Simulation summary

1. CuAu-ordered CuInSe2: GGA-PBEsol min. optical phonon freq. at Γ (imag. as negative) 50.70 cm-1, mean phonon thermal conductivity κ_ph at a temperature of 300 K 8.472 W m-1 K-1, lattice thermal conductivity perpendicular to the c axis at 300 K 8.799 W m-1 K-1, phonon thermal conductivity along the c-axis at 300 K 7.817 W m-1 K-1, κ_l,avg (300 K, no isotope scattering) 8.554 W m-1 K-1 [experimental value: CuInSe2 (I-42d): thermal conductivity 3.7 W/(m K) (298 K), thermal conductivity 4.6 W/(m K) (300 K)]
2. Sc6WO12 in R-3, shear strain of +5.4% between the [1-100] and [0001] directions: HSE min. optical phonon freq. at Γ (imag. as negative) 124.6 cm-1
3. Co2NbSi3 in P-4m2: HSE min. optical phonon freq. at Γ (imag. as negative) 183.7 cm-1
4. Al4SbBi3 in P-43m: GGA-PBEsol min. optical phonon freq. at Γ (imag. as negative) 39.49 cm-1